When Fe2O(AsO4) (No. 15) is calculated with a study of an altermagnet's splitting in HSE06 (with r2SCAN+U's k-mesh correction) (remark: from a coarse k-mesh), the mean AM spin splitting at the HSE06 level is 0.135 eV. When cubic Li3Sb is calculated with derived from the RPA on formation and cohesion (on PBEsol's orbitals), the RPA-calculated energy of formation per atom of lithium is -0.97 eV. We ran r2SCAN+rVV10 on PbSb2O6-type CaSb2O6 (No. 162) and found that its formation energy per atom is -2.1 eV atom⁻¹. When Ho2Lu4O9 (No. 8) is calculated with HSE (remark: 4f levels left out), the calculated Eg (direct) is 5.60 eV. When PrPtBi (F-43m) is calculated with r²SCAN, the formation energy per atom is -1.1 eV atom⁻¹. When LiScSiO4 (No. 63) is calculated with DD-r2SCANH, the calculated band-gap energy is 6.9 eV. We ran r²SCAN on MnFeSn4 (No. 125) and found that its formation energy per atom is 0.1 eV atom⁻¹. When TaMn6Ir6 (No. 65) is calculated with r²SCAN, the formation energy per atom is -0.5 eV atom⁻¹. When HfHg (No. 221) is calculated with r²SCAN, the magnetization M is 0.0 μ_B/atom. When KPdPS4 (P42/mnm) is calculated with r2SCAN+rVV10, the mass per unit volume is 2.65 g/cm^3, the formation energy with respect to competing phases is 8 meV atom⁻¹ and the energy of cohesion is 3.75 eV atom⁻¹. When HoO(OH) (No. 31) is calculated with r2SCAN+rVV10 (remark: 4f levels left out), the calculated band-gap energy is 5.4 eV. We ran HSE on HgPdS2 (No. 14) and found that its calculated Eg (direct) is 1.86 eV. When BiTeBr (No. 156) is calculated with r2SCAN with spin-orbit coupling, the spin splitting at the top of the valence band with the r2SCAN meta-GGA is 166 meV, the Rashba parameter at the VBM (r2SCAN) is 2.04 eV Å, the uniaxial share of the spin texture around the valence band maximum, calculated with r2SCAN is 50 %, the r²SCAN-calculated overall uniaxial share of spin polarisation at the valence band edge is 50 % and the r2SCAN spin splitting at the conduction band minimum is 131 meV. We ran r2SCAN+U on A-site-ordered perovskite SrCu3Fe4O12 and found that its V/N is 10 A^3/atom. We ran GGA-PBEsol on ZrMnFe (No. 74) and found that its maximum local moment m_max is 1.43 Bohr magnetons, its magnetization is 0.61 T, its abs(P(EF)) is 13 % and its energy gain of the FM state over the most stable alternative spin configuration is 46 meV per magnetic atom. We ran G0W0 from r2SCAN on scheelite CaWO4 and found that its calculated direct–fundamental quasiparticle gap difference (G₀W₀, electron–hole interaction neglected) is 0.00 eV. When LiBO2 (No. 122) is calculated with derived from r2SCAN and from diffusion Monte Carlo on cohesion (with LDA's fixed nodes), the cohesive energy density (CED) from diffusion quantum Monte Carlo is 0.833 eV/Å³. We ran r2SCAN+rVV10 on La2TcFeSi2 (No. 115) and found that its V/N is 21 A^3/atom. We ran r²SCAN on ordered Sr0.5Ca0.5GaAl (No. 187) and found that its V/N is 25 A^3/atom. We ran r2SCAN+U on Cs2CoCl6 (No. 225) and found that its V/N is 30 A^3/atom. We ran r2SCAN+U on Ag2CoCl6 (No. 2) (remark: the magnetic order is undecided) and found that its maximum local moment m_max is 2.68 Bohr magnetons, its magnetization is 0.27 T and its energy gain of the FM state over the most stable alternative spin configuration is 1 meV per magnetic atom. When VCr2ReB4 (Imm2) is calculated with GGA-PBE, the V/N is 9 A^3/atom. We ran the learned potential PET-OMat (on structures that it relaxed and DFT didn't) on LiFeO2 (No. 227) (ion: Li, by: vacancy) and found that its vacancy-mediated Li migration barrier (MLIP) is 0.28 eV and its MLIP migration energy for three-dimensional vacancy-mediated Li diffusion is 0.28 eV. When CsVO2Cl2 (Pnma) is calculated with r²SCAN, the V/N is 27 A^3/atom. We ran r²SCAN on CsCd3AlTe5 (No. 8) and found that its magnetization M is 0.0 μ_B/atom. We ran r²SCAN on C15 ZrCo2 (Fd-3m) and found that its V/N is 14 A^3/atom. Measurements on it find a volume of 13.89 Å³/atom (diffraction). When Cs2CuVCl6 (No. 164) is calculated with r2SCAN+U+rVV10, the calculated Eg (direct) is 0.21 eV. We ran RPBE on Cs2Mn3Te4 (No. 72) (compare: mixture) and found that its RPBE equilibrium volume is 38.66 A^3/atom, its energy of formation E_f at the RPBE level is -0.675 eV atom⁻¹ and its highest RPBE on-site magnetic moment is 4.22 Bohr magnetons. Experiment gives it a volume of 35.18 Å³/atom (108 K, diffraction). We ran r²SCAN on CsMo2Se2 (No. 187) and found that its V/N is 31 A^3/atom. We ran r²SCAN on ThCuAl (No. 189) and found that its shear modulus of elasticity is 38 GPa and its elastic modulus is 100 GPa. When La2Mn2GaGe3 (No. 119) is calculated with r²SCAN, the mass per unit volume is 6.66 g/cm^3, the formation energy with respect to competing phases is 17 meV atom⁻¹, the energy of cohesion is 4.31 eV atom⁻¹ and the density of states at the Fermi level is 0.30 per eV per atom. When Cs2CrF4 (No. 14) is calculated with r2SCAN+U+rVV10 (remark: the magnetic order is undecided), the magnetization M is 0.0 μ_B/atom.